Crystal; Symmetry; System; experiment; Functional; Remark; Result
Be2 Pt3 Y2; Pbam; -; -; r²SCAN; -; formation energy from the elements -1.02 eV atom⁻¹
Au2 O4 Pb1; I41/a; -; -; r²SCAN; -; formation energy from the elements -0.59 eV atom⁻¹
Mg2 Pa1; R-3m; -; -; r²SCAN; -; formation energy from the elements 0.25 eV atom⁻¹
Th2Ru3Ir3B4; Cmmm; -; -; r²SCAN; -; "maximum local magnetic moment 0.07 μB; μ_0M 0.02 T; unsigned degree of spin polarisation at E_F 6 %"
portlandite (calcium hydroxide); -; -; formation enthalpy -986.59 kJ/mol (298 K); r2SCAN+D3; -; formation energy from the elements -2.05 eV atom⁻¹
In1 O4 Os1; I41md; pH: 7; -; a Pourbaix diagram (r2SCAN, with tabulated energies of ions and oxides); -; "aqueous decomposition free energy ΔG_pbx at 1.23 V and pH 7 0.18 eV atom⁻¹; fraction of non-O, non-H atoms dissolved or released as gas at pH 7 and 1.23 V 50 %; Pilling–Bedworth ratio for the O-containing solids formed at pH 7 and 1.23 V 0.9"
F3 Lu2 O3 Y1; P-3m1; -; -; r²SCAN; -; formation energy from the elements -4.16 eV atom⁻¹
manganese(II) oxide; R-3m; transition: Néel; MnO (fcc, Fm-3m): Curie-Weiss temperature -610 K; r2SCAN+U fit to orders; -; "Weiss constant from a fit to ordered spin states -513 K; width of the magnon spectrum from mapping the energies of magnetic orders onto a spin model 35 meV; spin-wave velocity v_sw from exchange constants fitted to different magnetic orders 13.1 km/s"
TiPdP8; P-31c; -; -; r²SCAN; -; bulk elastic modulus 93 GPa
KAsF6; Fm-3m; -; -; r²SCAN; -; net magnetization 0.00 Bohr magnetons per atom
Ba1 F7 Nb1; R3; -; -; r²SCAN; -; computed min. direct gap 5.55 eV
Mn2 Ni3 Sb3 Ti1; Imm2; -; -; r²SCAN; -; "density 7.48 g/cm3; energy above the convex hull of competing phases -12 meV per atom; atomization energy per atom 4.12 eV atom⁻¹; DOS at E_F 0.22 per eV per atom"
Ba122; I4/mmm; -; -; r²SCAN; -; "density 6.15 g/cm3; energy above the convex hull of competing phases -93 meV per atom; atomization energy per atom 4.11 eV atom⁻¹; DOS at E_F 0.09 per eV per atom"
Sn1 Sr1 Te4 Tl2; I-42m; -; -; r2SCAN+rVV10; -; "shear modulus 4.7 GPa; Young's modulus of elasticity 13.2 GPa"
As1 Li1 Rb2 S4; I-42m; -; -; HSE; -; computed energy gap 3.37 eV
La1 Mg1 Si1; P4/nmm; -; -; r²SCAN; -; "maximum local magnetic moment 0.29 μB; μ_0M 0.13 T; unsigned degree of spin polarisation at E_F 3 %; energy by which FM order is favored over the best competing order 17.7 meV per magnetic atom"
Ag1 I1 La1; P-3m1; -; -; r2SCAN+rVV10; -; "density 6.02 g/cm3; energy above the convex hull of competing phases 88 meV per atom; atomization energy per atom 3.83 eV atom⁻¹; DOS at E_F 0.78 per eV per atom"
olivine-type calcium thiosilicate; -; -; -; r2SCANh; -; net magnetization 0.00 Bohr magnetons per atom
C2 Mn6 Si1 Zn1; Fm-3m; -; -; r²SCAN; -; formation energy from the elements -0.11 eV atom⁻¹
Al3 Ni2 Th1; P6/mmm; -; -; r²SCAN; -; "shear modulus 83.7 GPa; Young's modulus of elasticity 207 GPa"
F1 Na2 O5 Sb1 Ti1; Pc; -; -; r²SCAN; -; "shear modulus 90.8 GPa; Young's modulus of elasticity 222 GPa"
CsCuO2; Cmcm; -; -; HSE; -; computed min. direct gap 3.28 eV
As4 Ca3 In2; Pnnm; -; -; HSE; -; electronic band gap at the HSE06 level 0.86 eV
CsCrSbAs; I4/mmm; -; -; r2SCAN+rVV10; the magnetic order is undecided; "maximum local magnetic moment 3.35 μB; μ_0M 0.32 T; unsigned degree of spin polarisation at E_F 52 %; energy by which FM order is favored over the best competing order 0.0 meV per magnetic atom"